Calculated properties

r2SCAN run on HfSn3O8 in P2 finished: cell volume per atom = 12.0 Å^3/atom
r2SCAN run on cubic VPdSb in F-43m, pressurized to 2.5 GPa (remark: doubtful: the result may have an error that comes from the set-up or the analysis; without LO-TO splitting) finished: highest Γ-point phonon frequency = 181 1/cm
SevenNet-l3i5+D3(BJ) (machine-learned potential) run on monoclinic TlCl2Br in Cm, pressurized to 3 GPa (remark: without LO-TO splitting) finished: highest Γ-point phonon frequency = 240 1/cm
r2SCAN run on tetragonal Ta5Rh2 in I4/mmm finished: cell volume per atom = 16.9 Å^3/atom
GFN1-xTB (tight binding) run on r-boron nitride (remark: without LO-TO splitting) finished: highest Γ-point phonon frequency = 1255 1/cm; vs lab value: highest zone-centre phonon 1366 cm⁻¹ (rhombohedral, ABC stacking, powder, Raman spectroscopy)
PET-OMAD-S (machine-learned potential) run on tetragonal Cu4ZrTe4 in I-42m finished: isotropic shear modulus μ (Hill approximation) = 26.41 GPa, VRH Young's modulus = 68.85 GPa, c11 = 83.29 GPa, c12 = 40.94 GPa, c13 = 46.11 GPa, c33 = 94.20 GPa
r2SCAN+D3(BJ) run on trigonal BaBiAsO6 in P312, constrained to the SrBiAsO6 lattice finished: low-frequency dielectric constant = 11.9
GFN1-xTB (tight binding) run on orthorhombic In5NP3As in Imm2, -1% uniaxial deformation along [100] finished: cell volume per atom = 24.6 Å^3/atom